* LiSr4CuNi2N4 (Cmmm, #65), double counting: fixed, bands: pbesol, kelvin: 600: PBEsol+DMFT at 600 K with no U on the anions and a fixed double counting relative DMFT spectral weight of the magnetic ions at the poorer gap edge (taken as 0 for no gap or a gap set by a wide band) 0.00 %
* Ca2As2O7 (Imma, #74): r2SCAN total magnetic moment per atom 0.00 μ_B/atom
* Cu4AuPO4 (I-4, #82): r²SCAN+rVV10 total magnetic moment per atom 0.00 μ_B/atom
* SnCF8 (P31m, #157): r²SCAN+rVV10 formation energy per atom -2.30 eV atom⁻¹
* BaSrCu2S3 (C2, #5): r2SCAN V/N 22.7 Å³/atom
* AuSnF3 (P21): r²SCAN+rVV10 formation energy per atom -2.06 eV atom⁻¹
* MgHg2CoTe4 (I-42m, #121): r2SCAN total magnetic moment per atom 0.00 μ_B/atom
* V3O4F2 (Pmn21): HSE06 fit to orders, Monte Carlo Curie temperature from HSE06 energy mapping 152 K
* CrFeAl10 (P312, #149), double counting: fixed, bands: pbesol, kelvin: 600: PBEsol+DMFT at 600 K with a fixed double counting relative DMFT spectral weight of the magnetic ions at the poorer gap edge (taken as 0 for no gap or a gap set by a wide band) 0.00 %
* VMn2 (P-3m1, #164), double counting: fixed, bands: pbesol, kelvin: 600: PBEsol+DMFT at 600 K with a fixed double counting relative DMFT spectral weight of the magnetic ions at the poorer gap edge (taken as 0 for no gap or a gap set by a wide band) 0.00 %, site-averaged persistent magnetic moment μ_Mn in DMFT 1.70 Bohr magnetons
* MgGa2TiO6 (Pna21): r²SCAN+rVV10 V/N 10.4 Å³/atom
* CsRuClO6 (P-1): r2SCAN total magnetic moment per atom 0.00 μ_B/atom
* Li4ZnBeO4 (I-42m, #121): r2SCAN bulk elastic modulus 123 GPa
* TlAgF4 (C2/c, #15): r2SCAN V/N 14.5 Å³/atom
* PtIrBr7 (C2221, #20): r²SCAN+rVV10 formation energy per atom -0.32 eV atom⁻¹
* CaZrSe3 (Cmcm, #63): r2SCAN total magnetic moment per atom 0.00 μ_B/atom
* Cu3Ni4O7 (P1, #1): r²SCAN+U total magnetic moment per atom 0.00 μ_B/atom
* Li4CoFeS4 (P1, #1), compare: mixture: RPBE against the same mixture relaxed again RPBE energy relative to the mixture of competing phases 110 meV/atom
* Zn2SiO4 (R-3, #148): G0W0@r²SCAN calculated difference between the direct and fundamental G0W0 band gaps without excitonic effects 0.00 eV
* LiAlHO (Pm), no spin: r²SCAN+rVV10 formation energy per atom -1.58 eV atom⁻¹
* MgSnSb2 (P-42c, #112): HSE06 calculated VBM–CBM gap 0.33 eV
* Zr3TiN5 (C2/m, #12): r2SCAN formation energy per atom -1.81 eV atom⁻¹
* Hf5B2 (P-6m2, #187): r2SCAN ρ_calc 12.65 g/cm³, energy relative to competing phases 45 meV/atom, atomization energy per atom 6.73 eV atom⁻¹, electronic DOS g(E_F) 0.70 per eV per atom
* vacancy-ordered double perovskite Cs2SnCl6 (Fm-3m): r2SCAN V/N 31.9 Å³/atom; vs lab value: volume = 30.77 Å³/atom (diffraction)
* MgSn(AsO4)2 (C2/m, #12): r2SCAN modulus of rigidity 53 GPa, Young's modulus E 130 GPa
* Cs4(CN)Cl3 (Aem2, #39): diffusion Monte Carlo on cohesion (with LDA's fixed nodes, against r²SCAN) DMC correction to the cohesive energy 0.10 eV atom⁻¹
* TcCCl7 (Amm2, #38): r²SCAN+rVV10 calculated VBM–CBM gap 0.00 eV
* Cu3Sn2O5 (P21/c, #14): r²SCAN+rVV10 max. atomic moment 0.60 Bohr magnetons, magnetization 0.00 T, absolute value of the spin polarization at E_F 0.00 %, energy gain of the FM state over the most stable alternative spin configuration -42 meV per magnetic atom
* CrFeAl (P3m1, #156): r2SCAN bulk elastic modulus 74 GPa
* CoTiO3 (R3c, #161): r²SCAN+U calculated lowest direct bandgap 2.63 eV
* HfTi3O5 (P3, #143): r²SCAN+U calculated VBM–CBM gap 0.00 eV
* Sc6CuGaC2 (Fm-3m, #225): r2SCAN (remark: the magnetic order is undecided) max. atomic moment 0.15 Bohr magnetons, magnetization 0.13 T, absolute value of the spin polarization at E_F 79 %